Calculated properties

zinc-blende GaAs, (110) surface, 18.3 Å film / PBE+D3(BJ) / EA: 4.27 eV [experiment: electron affinity = 4.07 eV (single crystal, (110) face, photoelectric threshold minus gap)]
BaSi (Cmcm), (001) surface, 6.2 Å film / PBE / work function Φ: 2.65 eV
Na2ScCPO7 (P21/m), Ge incorporated on the P sublattice (Ge_P), 1 in 4 / LDA / net spin magnetization integrated over the cell: 1 μ_B / max. atomic spin moment m_s: 0.097 μ_B
orthorhombic WTe2, 2D form, 2 layers / PBE+D3(BJ) / work function Φ: 4.35 eV [experiment: WTe2 (Pmn21): work function = 4.9 eV ((001) face, laser ARPES)]
TiVSi4 (P21/m), Mo incorporated on the vanadium sublattice (Mo_V), 1 in 4 / PBEsol / electronic density of states near the Fermi level (within about 0.4 eV): 0.498 states/eV per atom
Fe3Co2Ni (P4/mmm) / PBEsol / unit cell dimension a: 2.835 angstrom / unit-cell edge length c: 8.194 angstrom
In6Ga2PAs7 (Pm), neutral Li interstitial defect (Li_i), 32-atom cell, from the pure elements / SevenNet-l3i5 (machine-learned potential) / defect formation energy: -0.41 eV
TiCrSb2, (10-10)-oriented slab, about 14 Å thick, with As for the outermost Sb / PBEsol / electronic density of states near the Fermi level (within about 0.2 eV): 0.595 states/eV per atom / spin polarization P close to the Fermi level: 8.17 % / max. atomic spin moment m_s: 2.678 μ_B
r-BN (R3m), 2D form, 1 layer / r2SCAN+rVV10 / ionization energy: 6.05 eV
InGaAl2O6 (R3) / r2SCAN (remark: doubtful: it includes the strain energy of another functional's geometry) / formation energy per atom: -2.62 eV per atom
GeSi2N4 (Cc), neutral Ge vacancy (V_Ge), 28-atom cell / PBEsol / average outward displacement of the defect's nearest neighbors: 0.001 angstrom / maximum atomic displacement in the host lattice: 0.108 angstrom
MoRe (R-3m), (10-10) surface, 4.8 Å film / PBE / surface energy γ: 2.75 J/m^2
hexagonal Pd2Si, (10-10) surface, 5.6 Å film / PBEsol / surface energy γ: 1.75 J/m^2
ZrHfSi2 (P21/m), (010) surface, 7.5 Å film / PBEsol / mean nearest-neighbor separation: 2.532 angstrom / height difference between the highest and lowest nuclei in the film: 5.774 angstrom / min. internuclear distance: 2.397 angstrom
Ga2TeSe (P3m1), 2D form, 2 layers / HSE06@PBE / calculated minimum direct band gap: 1.680 eV [experiment: GaTe0.5Se0.5 (alloy, monoclinic, C2/m): band gap = 1.8 eV (nanostructure, photoluminescence)]
Hg2SeTe (R3m), Ag incorporated on the Hg sublattice (Ag_Hg) (next to 3 Se and 1 Te), 1 in 14 / MACE-MPA-0+D3(BJ) (machine-learned potential) / substitutional energy: 0.15 eV